DFT results

crystal; symmetry; case; theory; result; observed
K1 Mo1 S2; #13; -; r2SCAN; calculated smallest direct band-gap energy Eg,dir 1.66 eV; -
manganic oxide (Mn2O3); #15; -; r2SCAN+U; volume 10.4 A^3/atom; Mn2O3 (Ia-3): volume 10.44 Å³/atom (diffraction)
TlBi2O4Br; P4/mmm; -; vdW-DF-cx; formation energy -1.10 eV/atom; -
BiInO3; R3c; -; r2SCANh; "calculated smallest direct band-gap energy Eg,dir 4.47 eV; ρ 8.55 g/cm3; decomposition energy (negative if stable) 36 meV/atom"; -
Mn1 S4 Zn3; #26; -; r2SCAN; volume 20.0 A^3/atom; -
Cr1 Fe3 O6; #146; transition: Curie; r2SCAN+U fit to orders; "paramagnetic Curie temperature θp by total-energy mapping of magnetic orders -827 K; magnon bandwidth from energy mapping 99 meV; spin wave stiffness coefficient from exchange constants fitted to spin configurations 1509 meV Å²"; -
Fe3 La3 Na2 O12; #1; -; r2SCAN+U; "largest atomic magnetic moment 3.56 μB; spontaneous magnetization 0.54 T; spin polarization ratio at the Fermi energy (absolute value) 100 %; energy advantage of parallel spin alignment over the best alternative arrangement 20 meV per magnetic atom"; -
tetragonal yttrium oxide fluoride; -; -; HSE06; "calculated smallest direct band-gap energy Eg,dir 6.95 eV; ρ 5.14 g/cm3; decomposition energy (negative if stable) 21 meV/atom"; "YOF (R-3m): band gap 7.2 eV (powder); YOF (rhombohedral, R-3m): density 5.23 g/cm³ (powder, X-ray density, X-ray diffraction)"
H1 Mn4 Na1 Te4; #82; -; r2SCAN; magnetic moment 0.00 μB per atom; -
Be1 Ni1 Si1; #164; -; PBEsol; "ρ 5.21 g/cm3; N(EF) 0.38 per eV per atom"; -
Na2PdCl6; R-3; -; r2SCAN+rVV10; "ρ 2.95 g/cm3; cohesive energy 2.93 eV/atom"; -
Eu1 Hf1 O6 Sb1; #149; -; r2SCAN; "ρ 7.42 g/cm3; cohesive energy 5.87 eV/atom"; -
terbium orthoarsenate (TbAsO4); #88; -; PBE; volume 12.1 A^3/atom; TbAsO4 (I41/amd): volume 13.24 Å³/atom (diffraction)
Fe2 O9 P2; #2; -; r2SCAN+U; formation energy -1.89 eV/atom; -
K1 Pt2 Te3; #166; -; r2SCAN; "ρ 7.37 g/cm3; decomposition energy (negative if stable) -42 meV/atom; cohesive energy 3.85 eV/atom"; -
Ba1 Ce2 N5 V1; #71; -; r2SCAN; bulk modulus B 165 GPa; -
Mg2 O4 V1; #227; -; r2SCAN; "largest atomic magnetic moment 0.75 μB; spontaneous magnetization 0.00 T"; -
SnNb2O6; C2/c; -; HSE06; calculated smallest direct band-gap energy Eg,dir 2.57 eV; -
Cu8 La2 Zn9; #166; -; r2SCAN; magnetic moment 0.00 μB per atom; -
B1 Gd1 S3; #33; -; PBE; formation energy -1.24 eV/atom; -
Bi1 O6 Pd3; #65; -; r2SCAN+rVV10; bulk modulus B 193 GPa; -
ZrF4; P21/c; -; r2SCAN0; magnetic moment 0.00 μB per atom; -
Cs1 F7 Pb1 Zr1; #63; -; r2SCAN; formation energy -3.45 eV/atom; -
Ba4 O12 Ti3 Zr1; #99; -; r2SCAN; magnetic moment 0.00 μB per atom; -
Ca1 Ni2 Sn2; #129; -; r2SCAN; "ρ 6.66 g/cm3; decomposition energy (negative if stable) 20 meV/atom; cohesive energy 3.98 eV/atom; N(EF) 0.53 per eV per atom"; -
Mn1 Ni1 O5 P1; #15; -; r2SCAN+U; "largest atomic magnetic moment 3.41 μB; spontaneous magnetization 0.27 T; energy advantage of parallel spin alignment over the best alternative arrangement -9 meV per magnetic atom"; -
As3 Be3 Li1 Na2; #5; -; HSE06; calculated smallest direct band-gap energy Eg,dir 1.61 eV; -
Cs1 F7 Hf1 Rb2; #127; -; r2SCAN; calculated smallest direct band-gap energy Eg,dir 5.95 eV; -
Mg2 Pb1 Pd3 Zn2; #194; spin-unpolarized; r2SCAN; "ρ 8.19 g/cm3; cohesive energy 3.08 eV/atom; N(EF) 0.36 per eV per atom"; -
caesium hexafluorobismuthate (CsBiF6); #148; -; HSE06; "calculated smallest direct band-gap energy Eg,dir 5.69 eV; ρ 4.61 g/cm3; decomposition energy (negative if stable) -141 meV/atom"; -
Co1 F5 Mn1; #15; -; r2SCAN+U; formation energy -2.51 eV/atom; -
Cr1 Mn1 P4 Si2; #7; -; r2SCAN; volume 19.7 A^3/atom; -